Simulation summary

crystal & space group & case & method & remark & result & measured \\
\hline
AgGaOS & R3m & - & MACE-MPA-0 (machine-learned potential) & without LO-TO splitting & maximum zone-center phonon frequency (no LO-TO splitting) 363 cm-1 & - \\
LiAg$_2$Ga & #225 & lattice fixed to that of LiAg$_2$Al & PBEsol & - & nearest-neighbor distance averaged over all atoms 2.706 Å; avg. NN distance at the Ga site (8 neighbors) 2.706 Å & - \\
WMoSe$_4$ & #187 & under biaxial strain of -1.2% in the (0001) plane & LDA & - & strain-induced change in total energy 4.181 meV/atom; mean biaxial stress (tension positive) -2.950 GPa & - \\
HfZrO$_4$ & #88 & uniaxial strain ε = -2.4% along [001] & PBEsol & - & cell length a 5.062 Å; lattice parameter c 10.06 Å; density ρ 8.598 g cm⁻³; nearest-neighbor distance averaged over all atoms 2.071 Å; shortest bond length from Zr to its first coordination sphere 2.087 Å; first-shell Zr bond distance (max.) 2.087 Å & - \\
Bi$_8$Se$_3$Te & #156 & - & GFN1-xTB (tight binding) & doubtful: it relaxed to a cell whose proportions differ from the given one's by over 8%; without LO-TO splitting & maximum zone-center phonon frequency (no LO-TO splitting) 175 cm-1 & - \\
TaNbO5 & Pmn21 & +3% biaxial strain in the (001) plane & LDA & - & hole effective mass (harmonic mean over directions) 2.148 m_e; strain-induced change in total energy 22.07 meV/atom; mean biaxial stress (tension positive) 8.299 GPa & - \\
Mg4SnGeSi2N8 & P1 & -1% uniaxial strain along [001] & PBEsol & - & cell length a 5.170 Å; unit-cell parameter b 5.495 Å; lattice parameter c 6.571 Å; density ρ 4.063 g cm⁻³; nearest-neighbor distance averaged over all atoms 1.867 Å; shortest bond length from N to its first coordination sphere 1.736 Å & - \\
Sn$_2$SSe & #166 & R$\bar{3}$m ordered phase, 50% dissimilar pairs & PBEsol & - & energy per atom referenced to the R$\bar{3}$m-ordered phase with 12% unlike pairs 0.045 meV/atom & - \\
CuCl & #216 & lattice fixed to that of CuBr & PBE+U & - & stiffness matrix element C44 13.37 GPa; Poisson's ratio (Hill) 0.229; longitudinal wave velocity of the polycrystalline aggregate 3.008 km/s; polycrystalline transverse sound velocity 1.782 km/s; Debye temperature from elastic wave velocities 204.1 K & unstrained CuCl (cubic, F-43m): C44 13.6 GPa (single crystal, 298 K); unstrained CuCl (sphalerite, F-43m): Debye temperature 240 K (300 K); unstrained CuCl (zincblende, F-43m): Poisson's ratio 0.396 (Hill average from single-crystal stiffnesses, ultrasonic pulse), longitudinal speed of sound 3.512 km/s (Hill average from single-crystal stiffnesses, ultrasonic pulse), transverse speed of sound 1.456 km/s (Hill average from single-crystal stiffnesses, ultrasonic pulse) \\
Ru2Rh & C2/c & +2.4% uniaxial strain along [001] & r2SCAN & - & first-shell Ru bond distance (max.) 2.717 Å; mean transverse normal strain -0.696 % & - \\
PbSiS3 & R3c & +2% uniaxial strain along [0001] & PET-OMat-S (machine-learned potential) & - & strain-induced change in total energy 0.443 meV/atom; uniaxial stress σ (positive in tension) 0.266 GPa & - \\
PtZn2 & Fm-3m & - & PBE & doubtful & polycrystalline transverse sound velocity 1.112 km/s; Debye temperature from elastic wave velocities 144.4 K & - \\
Bi$_2$InN$_3$ & #71 & - & PBEsol & - & electronic density of states near the Fermi level (within about 0.2 eV) 0.098 states/eV per atom & - \\
RhCu$_2$Al$_6$ & #12 & ε = +2% along [100], all other strain components zero & PET-OMat-S (machine-learned potential) & - & strain-induced change in total energy 3.455 meV/atom; uniaxial stress σ (positive in tension) 3.271 GPa & - \\
ScRuGe & #189 & - & r2SCAN & - & electronic density of states near the Fermi level (within about 0.2 eV) 0.259 states/eV per atom & - \\
tetragonal Ruddlesden-Popper Sr$_3$Hf$_2$O$_7$ & - & pressurized to 2.5 GPa & PBE & - & relative volume change -1.753 % & - \\
Mg$_3$HgSe$_4$ & #6 & - & PBE & - & average electron effective mass 0.15 m_e & - \\
LiZnP & #216 & uniaxial strain ε = +1.5% along [110] & PBEsol & without LO-TO splitting & maximum zone-center phonon frequency (no LO-TO splitting) 378 cm-1 & unstrained LiZnP (F-43m): highest zone-centre phonon 363 cm⁻¹ (Raman scattering) \\
CdSiH3F3 & Pmmm & - & PBEsol & - & E$_f$ -1.17 eV per atom & - \\
HfIr3 & Pm-3m & - & optB88-vdW & - & calculated VBM–CBM gap 0.00 eV & - \\
Te & #152 & - & r2SCAN & - & bulk modulus B 16 GPa & bulk modulus 24 GPa \\
Ga$_3$Al$_4$As$_7$ & #160 & R3m ordered phase, 29% dissimilar pairs & PBE & - & E$_f$ -0.43 eV per atom & - \\
beta-Sn$_3$N$_4$ & #176 & - & PBE & - & calculated VBM–CBM gap 0.25 eV & Sn3N4 (Fd-3m): band gap 1.6 eV (powder, soft X-ray absorption and emission spectroscopy) \\
V$_3$Sb$_7$ & #229 & - & r2SCAN & - & atomic volume 21.8 Å^3/atom & - \\
GdYPt$_2$Pb$_2$ & #160 & - & HSE06 & - & largest atomic spin magnetic moment 6.983 Bohr magnetons & - \\
GaAlN$_2$ & #156 & - & PBEsol & - & average electron effective mass 0.24 m_e & - \\
CuSe$_2$NbO$_7$ & #63 & - & PBE+D3(BJ) & - & calculated E$_g$^dir 0.267 eV & - \\
InAl$_3$P$_2$As$_2$ & #6 & - & LDA & - & hole effective mass (harmonic mean over directions) 0.195 m_e & - \\
Sc6AlN7 & R-3m & - & PET-OMAD-S (machine-learned potential) & - & lowest optical-branch frequency at the BZ center (negative for an imaginary mode) 95.69 cm-1 & - \\
In$_2$NAs & #31 & under biaxial strain of +2.4% in the (001) plane & MACE-MPA-0 (machine-learned potential) & without LO-TO splitting & maximum zone-center phonon frequency (no LO-TO splitting) 454 cm-1 & - \\
Fe7Co & C2/m & +3% uniaxial strain along [001] & MACE-MPA-0 (machine-learned potential) & - & strain-induced change in total energy 10.07 meV/atom; uniaxial stress σ (positive in tension) 8.899 GPa & - \\
cubic BaBiO$_3$ & #225 & - & vdW-DF2 & doubtful & electronic density of states near the Fermi level (within about 0.2 eV) 0.191 states/eV per atom; relative total energy (C2/m phase taken as zero) 47.59 meV/atom & - \\